{"compound": "Zn2SeTe", "space_group": "P3m1", "system": "at 4 GPa", "lab value": "ZnSe0.5Te0.5 (alloy, F-43m) at ambient pressure: band gap 2.12 eV", "method": "PW91", "theoretical minimum direct band gap [eV]": 0.796}
{"compound": "RbAlPBr", "space_group": "Cc, monoclinic", "system": "biaxial ε∥ = +1.5%, (100) plane", "method": "PBE+D3(BJ)", "theoretical minimum direct band gap [eV]": 2.026}
{"compound": "Ga4Te3Se", "space_group": "P3m1, trigonal", "system": "+3% uniaxial deformation along [0001]", "method": "HSE06@PBE", "theoretical minimum direct band gap [eV]": 1.121}
{"compound": "rock-salt MgS", "space_group": "Fm-3m", "system": "-1.5% uniaxial strain along [001]", "method": "HSEsol", "theoretical minimum direct band gap [eV]": 4.897}
{"compound": "MgHgI4", "space_group": "P-4m2, tetragonal", "method": "optB88-vdW", "theoretical minimum direct band gap [eV]": 1.827}
{"compound": "CuAu-ordered GaAlAs2", "space_group": "P-4m2, tetragonal", "system": "biaxial ε∥ = -2%, (001) plane", "method": "HSE06@PBE", "theoretical minimum direct band gap [eV]": 1.693}
{"compound": "BaAl2SnO6", "space_group": "R32", "method": "PW91", "theoretical minimum direct band gap [eV]": 0.421}
{"compound": "SnCdO2", "space_group": "P21/m, monoclinic", "system": "same cell size and shape as SnZnO2", "method": "PBE+D3(BJ)", "theoretical minimum direct band gap [eV]": 1.021}
{"compound": "Ba2TiSnO6", "space_group": "Fm-3m", "system": "at 9 GPa", "method": "PBE0", "theoretical minimum direct band gap [eV]": 5.627}
{"compound": "BaAl2ZrO6", "space_group": "R32, rhombohedral", "system": "under 4 GPa", "method": "DFT (PBE)", "theoretical minimum direct band gap [eV]": 3.123}
{"compound": "Ge9Si", "space_group": "R3m, rhombohedral", "system": "shear strain of +2.25% between the [1-100] and [0001] directions", "method": "DFT-LDA", "remark": "doubtful: the gap is so narrow that the bands may be crossed or inverted", "theoretical minimum direct band gap [eV]": 0.134}
{"compound": "Al4PAs3", "space_group": "Pmm2, orthorhombic", "system": "biaxial ε∥ = +3%, (001) plane", "method": "LAK", "theoretical minimum direct band gap [eV]": 1.910}
{"compound": "Rb2InCuCl6", "space_group": "Fm-3m, cubic", "system": "biaxial ε∥ = +2.4%, (001) plane", "method": "DFT (r2SCAN)", "theoretical minimum direct band gap [eV]": 0.574}
{"compound": "cubic SrZrO3", "space_group": "Pm-3m, cubic", "method": "PBE0@PBE", "theoretical minimum direct band gap [eV]": 6.285}
{"compound": "LiF2H", "space_group": "R-3m", "system": "-2% biaxial strain in the (0001) plane", "method": "PBE0@PBE", "theoretical minimum direct band gap [eV]": 11.35}
{"compound": "LaYAl2O6", "space_group": "Imm2, orthorhombic", "system": "shear strain of +1.8% between the [001] and [100] directions", "method": "DFT (PBEsol)", "theoretical minimum direct band gap [eV]": 4.130}
{"compound": "SbSeBr", "space_group": "Pnma, orthorhombic", "system": "same cell size and shape as SbSBr", "method": "HSE06@PBE", "theoretical minimum direct band gap [eV]": 1.989}
{"compound": "Mo4SSe6Te", "space_group": "Pm, monoclinic", "system": "+4.5% uniaxial deformation along [010]", "method": "GFN1-xTB (tight binding)", "remark": "doubtful: it relaxed to a cell whose proportions differ from the given one's by over 8%", "theoretical minimum direct band gap [eV]": 0.947}
{"compound": "Rb2VNbO6", "space_group": "Fm-3m, cubic", "method": "GW (G0W0 from PBE)", "theoretical minimum direct band gap [eV]": 1.146}
{"compound": "K3Cl2Br", "space_group": "P-3m1, trigonal", "system": "biaxial ε∥ = +2%, (0001) plane", "method": "DFT (PBE)", "theoretical minimum direct band gap [eV]": 4.681}
{"compound": "willemite-II Si3N4", "lab value": "Si3N4 (cubic spinel, Fd-3m): band gap 4.8 eV (powder, soft X-ray absorption and emission spectroscopy)", "method": "LDA (VWN)", "theoretical minimum direct band gap [eV]": 4.117}
{"compound": "GeSb2SeTe3", "space_group": "R3m", "system": "-2.25% uniaxial strain along [11-20], other dimensions held", "method": "rev-vdW-DF2", "remark": "doubtful: the gap is so narrow that the bands may be crossed or inverted", "theoretical minimum direct band gap [eV]": 0.131}
{"compound": "LaAgO2", "space_group": "P63/mmc, hexagonal", "system": "under 5 GPa", "method": "HSE06@PBE", "theoretical minimum direct band gap [eV]": 4.332}
{"compound": "NaSnP", "space_group": "P63mc", "method": "PBE0", "theoretical minimum direct band gap [eV]": 2.839}